Q: What does HSE06 hybrid DFT give for SrS2 [C2/c]?
A: The average volume per atom is 25.7 A^3/atom.

Q: What does r2SCAN meta-GGA give for Mo2O3 [R-3c]?
A: The average volume per atom is 10.5 A^3/atom.

Q: What does SCAN+rVV10 give for KLuO2 [R-3m]?
A: The average volume per atom is 15.0 A^3/atom.

Task: estimate the r2SCAN meta-GGA result for TiPt4Al3 [I4/mmm].
Answer: average volume per atom 14.8 A^3/atom

Q: What does r2SCAN meta-GGA give for Lu3LiAl2 [P4/mmm]?
A: The average volume per atom is 22.1 A^3/atom.

As measured, unstrained TiO2 (P42/mnm) has a volume of 10.39 Å³/atom (300 K, diffraction).
Q: What does DFT-LDA give for TiO2(B) [C2/m] (+1.5% uniaxial strain along [001])?
A: The average volume per atom is 11.6 A^3/atom.

Q: What does MS2 give for NaPbSeCl [R3m]?
A: The average volume per atom is 27.0 A^3/atom.

Q: What does PET-OMAD-S (machine-learned potential) give for Ni2Ga2Al [P-3m1] (-1% biaxial strain in the (0001) plane)?
A: The average volume per atom is 13.2 A^3/atom.

Task: estimate the PBEsol+D3(BJ) result for Mg2Zn5S7 [R3m].
Answer: average volume per atom 20.0 A^3/atom

Task: estimate the AM05 result for AlInGa4PAs5 [Pmm2].
Answer: average volume per atom 23.2 A^3/atom

Q: What does HSEsol give for Y4Au3Li [P4/mmm]?
A: The average volume per atom is 23.1 A^3/atom.

In experiments on unstrained Mg3BN3 (P63/mmc), the volume is 12.46 Å³/atom (diffraction).
Task: estimate the MACE-MPA-0 (machine-learned potential) result for Mg3BN3 [P4/mmm] (+0.8% biaxial strain in the (001) plane).
Answer: average volume per atom 11.0 A^3/atom

Q: What does DFT (PBEsol) give for MnNi5 [P2/m]?
A: The average volume per atom is 10.6 A^3/atom.

Q: What does MACE-MPA-0 (machine-learned potential) give for Ni2AlSi2 [P-3m1]?
A: The average volume per atom is 12.7 A^3/atom.

Q: What does DFT (PBEsol) give for B4N2AsP [Pm]?
A: The average volume per atom is 9.0 A^3/atom.

Task: estimate the rev-vdW-DF2 result for MoGeSi [I4mm].
Answer: average volume per atom 14.6 A^3/atom